Task: estimate the r²SCAN result for SrZn$_2$F$_6$ (C2/m, No. 12) (+2.4% biaxial strain in the (001) plane) (remark: without LO-TO splitting).
Answer: highest Γ-point phonon frequency 471 1/cm

Task: estimate the rVV10 result for rhombohedral zinc thioindate (R3m, No. 160) (remark: without LO-TO splitting).
Answer: highest Γ-point phonon frequency 341 1/cm

Task: estimate the PBEsol result for Mg2ZnCdTe4 (Pm) (remark: without LO-TO splitting).
Answer: highest Γ-point phonon frequency 260 1/cm

Task: estimate the r²SCAN result for BeZn3S3Se (R3m) (remark: without LO-TO splitting).
Answer: highest Γ-point phonon frequency 482 1/cm

Q: What does r²SCAN give for Rh2Au3 (I4/mmm) (remark: without LO-TO splitting)?
A: The highest Γ-point phonon frequency is 191 1/cm.

Task: estimate the PBEsol result for Ba$_2$Cu$_2$Cd$_2$S$_5$ (C2/m, No. 12) (+2% uniaxial strain along [001], other dimensions held) (remark: without LO-TO splitting).
Answer: highest Γ-point phonon frequency 294 1/cm

Experimentally, unstrained BP (zinc blende, F-43m) has a highest zone-centre phonon of 794 cm⁻¹ (300 K, Raman scattering).
Q: What does r2SCAN+D3(BJ)-ATM give for zinc-blende boron monophosphide (+2% uniaxial strain along [110], other dimensions held) (remark: without LO-TO splitting)?
A: The highest Γ-point phonon frequency is 821 1/cm.

Task: estimate the EAM (force field) result for Pt2Cu5Ni (I4/mmm) (-1% biaxial strain in the (100) plane) (remark: without LO-TO splitting).
Answer: highest Γ-point phonon frequency 292 1/cm